{"compound": "ZrGa2-type TiAl₂", "system": "pressurized to 3 GPa", "method": "hybrid DFT (HSE06)", "density of states within about 0.2 eV of the Fermi energy [states/eV per atom]": 0.288}
{"compound": "tetragonal Li₃PuO₄", "space_group": "I4/mmm", "method": "DFT (r2SCAN)", "magnetic moment per atom [Bohr magnetons per atom]": 0.4}
{"compound": "tetragonal LaCoNb₂O₇Br", "space_group": "P4/mmm", "method": "TASK", "density of states within about 0.4 eV of the Fermi energy [states/eV per atom]": 0.241, "spin polarization P close to the Fermi level [%]": -96.82, "largest atomic spin magnetic moment [μ_B]": 2.692}
{"compound": "orthorhombic C₅H₆IN₃O₂", "space_group": "P2₁2₁2₁", "system": "pressurized to 0.5 GPa", "method": "r²SCAN+D3(BJ)", "remark": "doubtful", "directional harmonic mean hole mass ⟨1/mh*⟩⁻¹ [m_e]": 7.179}
{"compound": "delafossite copper gallium oxide", "space_group": "R3̄m", "system": "+1.12% shear deformation between [11̄00] and [0001]", "method": "SOGGA11", "energy difference ΔE with respect to the unstrained lattice [meV per atom]": 0.191, "shear stress τ [GPa]": 0.428}
{"compound": "hexagonal Nb₂Mo₃N₅", "space_group": "P6̄m2", "method": "RPA@r²SCAN", "formation energy per atom [eV atom⁻¹]": -0.6}
{"compound": "zircon-type yttrium orthovanadate", "system": "-2% (100) biaxial strain", "method": "DFT (r2SCAN)", "atomic volume [A^3/atom]": 13, "measured": "unstrained YVO4 (I41/amd): volume = 13.28 Å³/atom (diffraction)"}
{"compound": "triclinic C₃H₅N₉", "space_group": "P1̄", "system": "-1.5% (001) biaxial strain", "method": "HSEsol", "me* [m_e]": 2.03}
{"compound": "orthorhombic LiTcO₄ (lithium pertechnetate)", "space_group": "Cmcm", "method": "DFT (LDA)", "remark": "doubtful: it includes the strain energy of another functional's geometry", "formation energy per atom [eV atom⁻¹]": -1.9}
{"compound": "orthorhombic CuNbMo₁₄", "space_group": "Cmmm", "method": "DFT (r2SCAN)", "atomic volume [A^3/atom]": 16}
{"compound": "trigonal NaLiHfF₆", "space_group": "P312", "method": "PET-OMat-S (machine-learned potential)", "elastic stiffness constant C44 [GPa]": 29.71, "Poisson's ratio (Voigt–Reuss–Hill average)": 0.278, "vL (polycrystal) [km s⁻¹]": 4.268, "aggregate shear-wave velocity VS [km s⁻¹]": 2.366, "elastic Debye temperature θD [K]": 334.9}
{"compound": "InAl4PSb4", "space_group": "I-4", "method": "DFT (r2SCAN)", "atomic volume [A^3/atom]": 28}
{"compound": "Sr4Ga3Ge", "space_group": "Pmm2", "method": "vdW-DF2", "remark": "doubtful: it includes the strain energy of another functional's geometry", "formation energy per atom [eV atom⁻¹]": -0.6}
{"compound": "tetragonal FeCo₂Ga₄", "space_group": "I4/mmm", "system": "-2.4% (001) biaxial strain", "method": "DFT-PBEsol", "largest atomic spin magnetic moment [μ_B]": 0.000, "energy difference ΔE with respect to the unstrained lattice [meV per atom]": 9.399, "spin polarization P close to the Fermi level [%]": -23.07}
{"compound": "rhombohedral TiNb₃CN₃", "space_group": "R3m", "system": "-4.5% (101̄0) biaxial strain", "method": "DFT (r2SCAN)", "density of states within about 0.2 eV of the Fermi energy [states/eV per atom]": 0.355, "energy difference ΔE with respect to the unstrained lattice [meV per atom]": 83.51, "mean biaxial stress (tension positive) [GPa]": -28.67}
{"compound": "monoclinic Fe₃Ni", "space_group": "P2/m", "method": "PBEsol+DMFT", "long-time d-shell moment in the paramagnet (maximum over sites) [μ_B]": 1.932, "max. instantaneous d moment [μ_B]": 2.424}
{"compound": "monoclinic Y₂TiMoCSi₂", "space_group": "Cm", "method": "PET-OMat-S (machine-learned potential)", "remark": "without LO-TO splitting", "highest-frequency Γ mode without LO–TO splitting [1/cm]": 668}
{"compound": "cubic MnSi (manganese monosilicide)", "space_group": "Pm3̄m", "method": "DFT-PBEsol", "formation energy per atom [eV atom⁻¹]": -0.5, "measured": "MnSi (P213): formation enthalpy = -0.305 eV/atom (298 K)"}
{"compound": "tetragonal Sc₅Co₄Ga", "space_group": "P4/mmm", "method": "DFT (r2SCAN)", "formation energy per atom [eV atom⁻¹]": -0.4}
{"compound": "orthorhombic In₃Te", "space_group": "Imm2", "method": "DFT (r2SCAN)", "atomic volume [A^3/atom]": 30}
{"compound": "tetragonal ordered Cd₀.₅Zn₀.₅S", "space_group": "P4̄m2", "method": "DFT (r2SCAN)", "calculated bandgap [eV]": 2.0}
{"compound": "KSrCO3F", "space_group": "P-6m2", "system": "-1% biaxial strain in the (0001) plane", "method": "DFT-PBEsol", "perpendicular strain ε⊥ along the (0001) normal [%]": 0.371}
{"compound": "tetragonal CoPtNi₂", "space_group": "P4/mmm", "method": "rSCAN", "magnetic moment per atom [Bohr magnetons per atom]": 1.0}
{"compound": "wolframite-type magnesium tungstate", "space_group": "P2/c", "method": "TM", "calculated lowest direct band-gap energy E_dir [eV]": 3.381, "measured": "band gap = 4.95 eV (77 K, excitation threshold of thermally stimulated luminescence)"}
{"compound": "triclinic Hf₂Zr₂Pt₃Au", "space_group": "P1", "method": "PET-MAD-S 1.6 (machine-learned potential)", "aggregate shear-wave velocity VS [km s⁻¹]": 1.691, "elastic Debye temperature θD [K]": 211.0}
{"compound": "tetragonal Ba₄SbTe₂Cl", "space_group": "I4/mmm", "method": "DFT-PBEsol", "remark": "doubtful", "me* [m_e]": 0.35}
{"compound": "C10H6N4O4", "space_group": "Fmmm", "method": "DFT (r2SCAN)", "calculated lowest direct band-gap energy E_dir [eV]": 2.181}
{"compound": "trigonal Zn₇HgSe₇Te", "space_group": "P3m1", "method": "PET-OMat-S (machine-learned potential)", "atomic volume [A^3/atom]": 25}
{"compound": "monoclinic Ag₂Al₂S₃Te", "space_group": "C2", "system": "[001] axis strained uniaxially by -0.8%", "method": "PBE0", "calculated lowest direct band-gap energy E_dir [eV]": 3.309}
{"compound": "CoNi3", "space_group": "I4/mmm", "method": "DFT-PBEsol", "orbital moment of the most magnetic element [μ_B]": 0.078}
{"compound": "Ag5Au2SnSb", "space_group": "Imm2", "method": "OFR2", "formation energy per atom [eV atom⁻¹]": 0.1}
{"compound": "MgCdHg2Se4", "space_group": "P3m1", "system": "P3m1 order with 30% unlike pairs", "method": "hybrid DFT (HSE06)", "calculated bandgap [eV]": 0.7}